GdSi (Pnma): theory against experiment

Net moment
- calculated, r²SCAN0: 3.885 μB/atom
- calculated, HISS: 3.722 μB/atom
- calculated, hybrid DFT (HSE06): 3.693 μB/atom
- calculated, HSEsol: 3.745 μB/atom
- calculated, PBEsol+U: 3.663 μB/atom
- calculated, HLE17: 3.744 μB/atom
- calculated, PBEsol+SOC: 3.603 μB/atom
- calculated, DFT (r2SCAN): 3.795 μB/atom
- calculated, DFT-PBEsol: 3.63 μB/atom
- calculated, DFT-PBE: 0 μB/atom
- measured: 3.65 μB (saturation moment per atom, single crystal, in a saturating field, 4.2 K, pulsed-field magnetization up to 40 T)

Volume
- calculated, DFT (r2SCAN): 22.3 Å³/atom
- calculated, DFT-PBE: 22.34 Å³/atom
- calculated, revPBE+D3: 21.12 Å³/atom
- calculated, hybrid DFT (HSE06): 22.28 Å³/atom
- calculated, PBE0: 22.24 Å³/atom
- calculated, DFT (LDA): 21.01 Å³/atom
- calculated, optB88-vdW: 22.39 Å³/atom
- calculated, RPBE: 22.89 Å³/atom
- calculated, DFT-PBEsol: 21.56 Å³/atom
- calculated, PET-OMATPES (a learned potential that was trained on r²SCAN), at its own relaxed structure and not DFT's: 22.26 Å³/atom
- calculated, PET-OMat (a learned potential that was trained on PBE), at its own relaxed structure and not DFT's: 22.37 Å³/atom
- calculated, LAK: 22.78 Å³/atom
- calculated, vdW-DF-cx: 21.81 Å³/atom
- calculated, r²SCAN+D4: 22.08 Å³/atom
- measured: 22.12 Å³/atom (diffraction)

Density
- calculated, DFT-PBE: 6.89 g/cm³
- calculated, DFT-PBEsol: 7.147 g/cm³
- calculated, DFT (r2SCAN): 6.89 g/cm³
- measured: 6.976 g/cm³ (X-ray)